We ran DFT-PBEsol on ZnCN2 (P63/mmc) and found that its atomic volume is 10.5 A^3/atom. Experiment gives ZnCN2 (I-42d) a volume of 13.16 Å³/atom (293 K, diffraction).

We ran PET-MAD-S 1.6 (machine-learned potential) on tetragonal WGeO4 (P4/mmm, tetragonal) (at 3 GPa) and found that its atomic volume is 9.7 A^3/atom.

When rhombohedral InGa6P7 (R3m, rhombohedral) is calculated with MACE-MPA-0 (machine-learned potential), the atomic volume is 21.7 A^3/atom.

When monoclinic Cu4NiSi2S7 (C2, monoclinic) (at 6 GPa) is calculated with DFT-r2SCAN, the atomic volume is 16.3 A^3/atom. Experiment gives Cu4NiSi2S7 (C2) at ambient pressure a volume of 17.69 Å³/atom (diffraction).